Simulation summary

With BLYP, we obtain for hedenbergite (CaFeSi2O6) an elastic stiffness constant C33 of 220 GPa, an elastic stiffness constant C44 of 53.9 GPa and an elastic stiffness constant C66 of 47.5 GPa.
Calculations on beta-Na2S2 [P63/mmc] with revTPSS yield an a-axis lattice constant of 4.494 angstrom and a cell length c of 10.243 angstrom. In experiments on it, a = 4.494, c = 10.228 Å (X-ray rotation and powder photographs).
With PET-MAD (a learned potential that was trained on r2SCAN), at its own relaxed structure and not DFT's, we obtain for indium fluoride (InF3) [R-3c] an average volume per atom of 14.5 Å³ per atom. Measurements on InF3 (R-3c) find a volume of 15.19 Å³/atom (diffraction).
With MACE-MPA-0 (a learned potential that was trained on PBE), at its own relaxed structure and not DFT's, we obtain for HoAu2 intermetallic [I4/mmm] a formation energy of -0.88 eV/atom.
Calculations on La2ZrS5 [Pnma] with HSEsol yield a computed band gap of 1.76 eV.
Calculations on modified-fluorite RuO2 with MS2 yield a magnetic moment of 0.01 μB per atom.
Calculations on Nb2CAs MAX phase with revPBE yield an a-axis lattice constant of 3.347 angstrom and a cell length c of 12.034 angstrom. Experimentally, it has a = 3.324 Å (powder, X-ray diffraction).
With PBE0, we obtain for Cs-I (remark: from a calculation that gave no moduli) an elastic stiffness constant C11 of 2.1 GPa, an elastic stiffness constant C12 of 1.9 GPa, an elastic stiffness constant C13 of 1.9 GPa, an elastic stiffness constant C33 of 2.1 GPa, an elastic stiffness constant C44 of 0.9 GPa and an elastic stiffness constant C66 of 0.9 GPa. When Cs (Im-3m) is measured, the C11 is 2.6 GPa (bcc, C' extrapolated to 4.2 K from 63-78 K data), the C12 is 2.06 GPa (cubic, single crystal, 78 K) and the C44 is 1.48 GPa (bcc, single crystal, 78 K).
With r2SCAN+rVV10, we obtain for BiO(IO3) [Pca21] a formation energy of -0.86 eV/atom.
Calculations on β-GeS2 [P21/c] with PBE0 (remark: it relaxed far from the starting structure) yield a computed smallest valence-to-conduction band separation at the same k-point of 4.26 eV.
With r2SCAN, we obtain for rutile NiF2 [P42/mnm] an average volume per atom of 11.0 Å³ per atom. In experiments on it, the volume is 11.11 Å³/atom (diffraction).
With B3LYP, we obtain for Tl6SeI4 [P4/mnc] (remark: it relaxed far from the starting structure) a computed smallest valence-to-conduction band separation at the same k-point of 2.97 eV. As measured, it has a band gap of 1.86 eV (tetragonal, direct).